{"formula": "La4Ru4AlGa", "sg": "#5", "case": "-2.4% (100) biaxial strain", "xc": "r²SCAN", "mean atomic volume [Å³ per atom]": 21.8}
{"formula": "BaAs2O6", "sg": "#15", "xc": "HSE06", "mean atomic volume [Å³ per atom]": 14.3}
{"formula": "W2MoS4Se2", "sg": "#187", "xc": "r2SCAN+rVV10", "mean atomic volume [Å³ per atom]": 19.5}
{"formula": "Ta2NbMo3", "sg": "#139", "case": "-1.5% (001) biaxial strain", "xc": "PBEsol", "mean atomic volume [Å³ per atom]": 16.0}
{"formula": "Fe8Zn", "sg": "#139", "xc": "PET-OMat-S (machine-learned potential)", "mean atomic volume [Å³ per atom]": 11.7}
{"formula": "YCuSi", "sg": "P4/nmm", "case": "at 3 GPa", "xc": "AM05", "mean atomic volume [Å³ per atom]": 17.3, "lab value": "YCuSi (P63/mmc) at ambient pressure: volume = 18.49 Å³/atom (diffraction)"}
{"formula": "SrCa3MgIn3", "sg": "#160", "case": "ordering with R3m symmetry, 50% of pairs unlike", "xc": "r²SCAN", "mean atomic volume [Å³ per atom]": 30.0}
{"formula": "Al3N2As", "sg": "#119", "xc": "r2SCAN-L", "mean atomic volume [Å³ per atom]": 13.6}